Simulation summary

Mg3HgSe4 (space group Cmmm) by LDA (VWN) → calculated band-gap energy 0.00 eV
B2 Nb1 O6 Rb1 (space group No. 148), lattice fixed to that of KB2NbO6 by r²SCAN+D3(BJ)-ATM → frequency of the lowest Γ-point optical mode (negative values denote imaginary frequencies) 90.52 cm^-1, mean electronic dielectric constant ε∞ 3.522, isotropically averaged refractive index n(λ → ∞) 1.877, signed birefringence (nε − nω) -0.292 [lab value: unstrained B2 Nb1 O6 Rb1 (phase not stated): refractive index 1.777 (at 589 nm, middle principal value)]
ordered Cd0.2Hg0.6Zn0.2S (space group No. 160) by PET-OMat-S (machine-learned potential) → frequency of the lowest Γ-point optical mode (negative values denote imaginary frequencies) 21.60 cm^-1
N2 O1 Si2 (space group No. 9) by GGA-PBEsol → static k value 6.8 [lab value: N2 O1 Si2 (Cmc21): static permittivity 6.1 (ceramic, sintered with lithium oxide additive)]
Mg1 Pt2 Y1 (space group No. 225) by r²SCAN → crystallographic density Dx 11.18 g/cm^3, mean nearest-neighbour (NN) spacing 2.896 Å, cell parameter a 6.688 Å, mean bond length between the Pt site and its 8 nearest neighbours 2.896 Å
Au1 Mo1 (space group No. 59) by GGA-PBEsol → V/N 16.2 Å³/atom
RaS2 (space group C2/c), +1.6% biaxial strain in the (001) plane by HISS → frequency of the lowest Γ-point optical mode (negative values denote imaginary frequencies) 52.61 cm^-1
Si1 Ta2 (space group No. 164), ε_biax = -2% in the (10-10) plane by HISS → V/N 17.2 Å³/atom
Au1 Zn2 Zr3 (space group No. 123) by MACE-MPA-0 (machine-learned potential) → stiffness matrix element C44 65.76 GPa, isotropic Poisson ratio (VRH) 0.372, vL (polycrystal) 4.048 km/s, transverse elastic wave velocity in the polycrystal 1.828 km/s, elastic Debye temperature θD 229.3 K
As1 Au1 Ca2 (space group No. 225) by MS2 → V/N 23.5 Å³/atom
PtAg2In (space group I-4m2) by GGA-PBEsol (remark: doubtful: it relaxed to a cell whose proportions differ from the given one's by over 8%) → frequency of the lowest Γ-point optical mode (negative values denote imaginary frequencies) 92.63 cm^-1, ρab (phonon-limited, 300 K) 7.283 μΩ cm, phonon contribution to the c-axis resistivity at 300 K 5.029 μΩ cm, electron-phonon mass enhancement parameter λ 0.282, electronic mean free path at T = 300 K 15.88 nm
Sn2Si2Ge (space group R3m) by PET-OMat-S (machine-learned potential) → bulk modulus K 53 GPa
Ir1 K1 S2 (space group No. 166) by LDA → V/N 23.1 Å³/atom
Co1 In1 Ru1 Sc1 (space group No. 216) by GAM → frequency of the lowest Γ-point optical mode (negative values denote imaginary frequencies) 161.5 cm^-1
Mo4 Ta1 W1 (space group No. 65), ε_biax = -2% in the (010) plane by PET-OMat-S (machine-learned potential) (remark: without LO-TO splitting) → highest phonon wavenumber at q = 0 (without LO–TO splitting) 271 cm^-1
Co2B (space group I4/mcm) by CHGNet 0.3.0 (machine-learned potential) → V/N 8.7 Å³/atom [lab value: volume 8.85 Å³/atom (diffraction)]